{"compound": "CNBr", "space_group": "Pmmn", "method": "r2SCAN+rVV10", "volume per atom [Å³ per atom]": 21.2}
{"compound": "Cs2NiFeO4", "space_group": "I-4", "method": "r2SCAN+rVV10", "volume per atom [Å³ per atom]": 17.6}
{"compound": "Cs2NaSbSe4", "space_group": "Fddd", "method": "r2SCAN+rVV10", "volume per atom [Å³ per atom]": 37.7}
{"compound": "Gd2RhPd3Sn2", "space_group": "P-4m2", "method": "PBE", "volume per atom [Å³ per atom]": 19.7}
{"compound": "D022 TaAl3", "method": "r2SCAN", "volume per atom [Å³ per atom]": 15.6, "measured": "volume 15.75 Å³/atom (293 K, diffraction)"}
{"compound": "Fe2Al5", "space_group": "C2/m", "system": "no spin", "method": "r2SCAN", "volume per atom [Å³ per atom]": 14.1}
{"compound": "Mn2ScSbO6", "space_group": "R3", "method": "r2SCAN+rVV10", "volume per atom [Å³ per atom]": 11.4}
{"compound": "NiSnO2(OH)2", "space_group": "P21/c", "method": "r2SCAN+rVV10", "volume per atom [Å³ per atom]": 8.7}
{"compound": "NaV2F6", "space_group": "P312", "method": "PBE+U", "volume per atom [Å³ per atom]": 13.9}
{"compound": "CeHfNi8B2", "space_group": "P6/mmm", "method": "r2SCAN", "volume per atom [Å³ per atom]": 11.8}
{"compound": "anti-K2NiF4-type Ba4As2O", "method": "HSE06", "volume per atom [Å³ per atom]": 32.9}
{"compound": "HfNiSn", "space_group": "P-62c", "method": "PBE", "volume per atom [Å³ per atom]": 17.8, "measured": "HfNiSn (F-43m): volume 18.76 Å³/atom (diffraction)"}
{"compound": "V2TcO6", "space_group": "C2/m", "method": "r2SCAN", "volume per atom [Å³ per atom]": 10.2}
{"compound": "PbP2O6", "space_group": "P-31m", "method": "HSEsol", "volume per atom [Å³ per atom]": 10.8, "measured": "PbP2O6 (P21/c): volume 13.91 Å³/atom (diffraction)"}
{"compound": "YCuMgTe3", "space_group": "R3m", "method": "r2SCAN", "volume per atom [Å³ per atom]": 30.1}
{"compound": "KCrTe2", "space_group": "R-3m", "method": "r2SCAN+rVV10", "volume per atom [Å³ per atom]": 29.0}